[DFT (r2SCAN)] GdAuAl4Ge2 [R-3m]: ρ_calc = 6.33 g/cm³, formation energy with respect to competing phases = -13 meV per atom, atomization energy per atom = 4.20 eV/atom, N(E_F) = 0.19 per eV per atom
[DFT (r2SCAN)] ThWOs₂ [R3̄m]: B_0 = 225 GPa
[DFT-PBE] delta-Ni₂Al₃: formation energy from the elements = -0.6 eV/atom; vs experiment: formation enthalpy = -67.5 kcal/mol (298 K)
[DFT (r2SCAN)] NaCuZnS₂ [P2/m]: formation energy from the elements = -0.9 eV/atom
[DFT (r2SCAN)] BaGdMnAsTe₂ [Cmcm]: B_0 = 41 GPa
[r2SCAN+rVV10] α-Bi₂O₃ [P2₁/c]: computed energy band gap = 2.6 eV; vs experiment: band gap = 2.8 eV (α, monoclinic)
[r2SCAN+rVV10] Tl₂PbTe₂ [R3̄m]: ρ_calc = 8.28 g/cm³, formation energy with respect to competing phases = 50 meV per atom, atomization energy per atom = 2.93 eV/atom
[hybrid DFT (HSE06)] PbScSnF₇ [P4/nmm]: computed minimum direct band gap = 1.73 eV
[hybrid DFT (HSE06)] LiAgAl₂Te₄ [I4̄]: computed minimum direct band gap = 2.78 eV
[r2SCAN+U+rVV10] Fe₂O₃ [C2/m]: magnitude of the spin-spiral wave vector q = 199 ° per nm, spin-spiral wavelength λ = 18 Å, deviation from collinearity of the nearest mutually rotated spins in the spin spiral = 61 °
[r2SCAN+U] Mn(PO₄)F [P1̄]: ρ_calc = 3.59 g/cm³, formation energy with respect to competing phases = 29 meV per atom
[rev-vdW-DF2] Te₂Br [P1̄]: formation energy from the elements = 0.0 eV/atom; vs experiment: Te2Br (phase not stated): formation enthalpy = -48.22 kJ/mol (298.15 K, e.m.f.)
[DFT (r2SCAN)] CsAgF₂ [P4/mmm]: ρ_calc = 4.68 g/cm³, formation energy with respect to competing phases = 74 meV per atom, atomization energy per atom = 3.30 eV/atom
[DFT (r2SCAN)] Ni2O(PO4) [I41/amd]: formation energy from the elements = -1.7 eV/atom
[r2SCAN+rVV10] Rb2PdI3Br [Amm2]: ρ_calc = 4.21 g/cm³, formation energy with respect to competing phases = 32 meV per atom, atomization energy per atom = 2.85 eV/atom
[DFT (r2SCAN)] CsZn₃Sn₃Cl₁₃ [P6₃]: formation energy from the elements = -1.4 eV/atom
[r2SCAN0] Cs3Li2F5 [Amm2]: net magnetic moment μ = 0.0 μ_B/atom
[HSEsol] Cu₂CdHfTe₄ [I4̄2m]: computed minimum direct band gap = 1.61 eV, ρ_calc = 6.55 g/cm³
[DFT (r2SCAN)] NbO-type MoN: average volume per atom = 11 A^3/atom; vs experiment: MoN (P63mc): volume = 10.01 Å³/atom (diffraction)
[DFT (r2SCAN)] LaNi₄Al [P6̄m2]: formation energy from the elements = -0.4 eV/atom; vs experiment: LaNi4Al (P6/mmm): formation enthalpy = -246.8 kJ/mol (298 K)
[DFT (r2SCAN)] KGdTe₄ [P4/nbm]: formation energy from the elements = -1.1 eV/atom
[HSE06+D3] ZnSbO2Cl [P21/m]: formation energy from the elements = -1.4 eV/atom
[DFT (r2SCAN)] AcSI [R3̄m]: formation energy from the elements = -2.3 eV/atom
[DFT (r2SCAN)] SrRhPdHg [R3m]: shear modulus of elasticity = 32 GPa, E = 86 GPa